Calculated properties

Task: estimate the r2SCAN, of the electrons alone, at long wavelengths result for the thallium hafnium fluoride Tl2HfF6 [Fm-3m].
Answer: index of refraction (n) 1.633 and birefringence δ 0.000

Task: estimate the r2SCAN, of the electrons alone, at long wavelengths result for the actinium scandium oxide AcScO3 [Pnma].
Answer: index of refraction (n) 2.124 and birefringence δ 0.023

Task: estimate the r2SCAN, of the electrons alone result for WSI [F-43m].
Answer: index of refraction (n) 2.857 and birefringence δ 0.000

Q: What does r2SCAN, of the electrons alone, at long wavelengths give for scheelite-type silver(I) perrhenate?
A: The index of refraction (n) is 2.068 and the birefringence δ is 0.002.

Q: What does r2SCAN, of the electrons alone, at long wavelengths give for PtGeS [Pmn21]?
A: The index of refraction (n) is 3.986 and the birefringence δ is 0.237.

Experimentally, CaSnSiO5 (C2/c) has a refractive index of 1.784 (malayaite, at 589 nm, single value given for biaxial mineral).
Task: estimate the r2SCAN, of the electrons alone, at long wavelengths result for CaSnSiO5 [C2/c].
Answer: index of refraction (n) 1.791 and birefringence δ 0.048

Experiment gives CN (Pbca) a refractive index of 1.462 (film, at 670 nm, 100 K, two-laser interferometry).
Q: What does r2SCAN, of the electrons alone give for CN [Pnnm]?
A: The index of refraction (n) is 2.248 and the birefringence δ is 0.143.

Q: What does r2SCAN, of the electrons alone, at long wavelengths give for the sodium dysprosium titanium oxide NaDyTi2O6 [P21/m]?
A: The index of refraction (n) is 2.352 and the birefringence δ is 0.018.

Task: estimate the HSE06, of the electrons alone, at long wavelengths result for CsTi2O3F3 [F-43m].
Answer: index of refraction (n) 1.744 and birefringence δ 0.000

Task: estimate the r2SCAN, of the electrons alone, at long wavelengths result for Cs6W2MoO12 [C2/c].
Answer: index of refraction (n) 1.672 and birefringence δ 0.040

Q: What does r2SCAN, of the electrons alone, at long wavelengths give for hexagonal Na3P [P63/mmc]?
A: The index of refraction (n) is 2.534 and the birefringence δ is 0.033.

Task: estimate the r2SCAN, of the electrons alone, at long wavelengths result for Rb2Pb2Si4O11 [C2].
Answer: index of refraction (n) 1.670 and birefringence δ 0.074

Task: estimate the r2SCAN, of the electrons alone, at long wavelengths result for ordered Sn0.5Si0.5F3 [P1].
Answer: index of refraction (n) 1.567 and birefringence δ 0.046

Task: estimate the r2SCAN, of the electrons alone result for K2NaBP2 [Ibam].
Answer: index of refraction (n) 2.654

Q: What does r2SCAN, of the electrons alone, at long wavelengths give for the potassium zinc scandium telluride KZnScTe3 [Cmcm]?
A: The index of refraction (n) is 2.675 and the birefringence δ is 0.639.

In the lab, MoO3 (Pnma) shows a refractive index of 2.3.
Q: What does r2SCAN, of the electrons alone give for molybdic anhydride (MoO3) [P31m]?
A: The index of refraction (n) is 2.182 and the birefringence δ is 0.261.